We ran B3PW91 on a N atom occupying an O lattice site (N_O) (site 8 of 8) in monoclinic MgSn3Zn4O8 (space group Pm, #6) (substitution level 1/16) (remark: doubtful) and found that its calculated largest E_g near the Fermi energy is 1.628 eV.
We ran LDA (VWN) on Br substituting for Te (next to 1 In and 2 Sb) in a sheet of BiInSb2Te6 (1 in 12) and found that its calculated largest E_g near the Fermi energy is 0.363 eV and its calculated HOMO-LUMO energy gap ΔE_HL is 0.000 eV.
We ran WC on an In atom occupying an Al lattice site (In_Al) (site 1 of 3) in monoclinic ordered Ga0.25Al0.75P0.25Sb0.75 (space group Pm, #6) (substitution level 1/12) and found that its calculated largest E_g near the Fermi energy is 0.342 eV and its calculated HOMO-LUMO energy gap ΔE_HL is 0.342 eV.
When Bi substituting for Zn in wurtzite ZnO (space group P63mc) (1 in 24) is calculated with HSE06, the calculated largest E_g near the Fermi energy is 2.360 eV and the calculated HOMO-LUMO energy gap ΔE_HL is 0.000 eV. Experimentally, undoped ZnO (wurtzite, P63mc) has a band gap of 3.2 eV.
When m-LaVO4 is calculated with HSEsol, the calculated largest E_g near the Fermi energy is 5.216 eV and the calculated HOMO-LUMO energy gap ΔE_HL is 5.216 eV. Experiment gives it a band gap of 3.4 eV (monoclinic monazite, powder, 300 K, diffuse reflectance).
When a S atom occupying a P lattice site (S_P) in monoclinic B2PAs (space group Cm, #8) (in-plane biaxial strain of +1.2%, (10-10) orientation (pseudocubic {211}), 1-in-9 substitution) is calculated with GFN1-xTB (tight binding), the calculated largest E_g near the Fermi energy is 1.528 eV and the calculated HOMO-LUMO energy gap ΔE_HL is 0.000 eV.
When B5N3PAs (space group Imm2) is calculated with CAM-B3LYP, the calculated largest E_g near the Fermi energy is 4.371 eV and the calculated HOMO-LUMO energy gap ΔE_HL is 4.371 eV.
We ran HSE06 on neutral antisite P on the In sublattice (P_In) (next to 1 N) in orthorhombic In4NP3 (space group Pmm2, #25) (supercell of 32 atoms) and found that its calculated largest E_g near the Fermi energy is 0.576 eV and its calculated HOMO-LUMO energy gap ΔE_HL is 0.576 eV.
When a Pb atom occupying an Al lattice site (Pb_Al) (next to 2 As and 2 Sb) in orthorhombic ordered AlP0.25As0.25Sb0.5 (space group Amm2, #38) (substitution level 1/24) is calculated with optB88-vdW, the calculated largest E_g near the Fermi energy is 0.432 eV and the calculated HOMO-LUMO energy gap ΔE_HL is 0.000 eV.
When hexagonal YInO3 (space group P63cm, #185) is calculated with DD-RSH-CAM, the calculated largest E_g near the Fermi energy is 4.770 eV and the calculated HOMO-LUMO energy gap ΔE_HL is 4.770 eV. Experiment gives it a band gap of 3.8 eV (powder, diffuse reflectance edge).
We ran r²SCAN+D4 on rhombohedral KBiSTe (space group R3m, #160) and found that its calculated largest E_g near the Fermi energy is 1.781 eV and its calculated HOMO-LUMO energy gap ΔE_HL is 1.781 eV.
We ran DD-PBE0 on a Ta atom occupying a vanadium lattice site (Ta_V) in tetragonal K3VO8 (space group I-42m, #121) (substitution level 1/4) (remark: doubtful) and found that its calculated largest E_g near the Fermi energy is 5.118 eV.
We ran HSE06 on Cd substituting for Zn in chalcopyrite ZnSiAs2 (space group I-42d) (1 in 8) and found that its calculated largest E_g near the Fermi energy is 1.773 eV and its calculated HOMO-LUMO energy gap ΔE_HL is 1.773 eV. In experiments on undoped ZnSiAs2 (chalcopyrite, I-42d), the band gap is 1.74 eV (300 K).
When a Cd atom occupying an In lattice site (Cd_In) in rhombohedral ordered In0.25Al0.75P0.25As0.75 (space group R3m, #160) (substitution level 1/4) is calculated with HSE06, the calculated largest E_g near the Fermi energy is 1.832 eV and the calculated HOMO-LUMO energy gap ΔE_HL is 0.000 eV.
We ran r²SCANh on GaAl3P4 (space group Amm2) and found that its calculated largest E_g near the Fermi energy is 2.371 eV and its calculated HOMO-LUMO energy gap ΔE_HL is 2.371 eV.
We ran HSE06 on a Bi atom occupying a Pb lattice site (Bi_Pb) (site 3 of 3) in monoclinic Pb5CdS6 (space group C2/m, #12) (substitution level 1/15) and found that its calculated largest E_g near the Fermi energy is 1.218 eV and its calculated HOMO-LUMO energy gap ΔE_HL is 0.000 eV.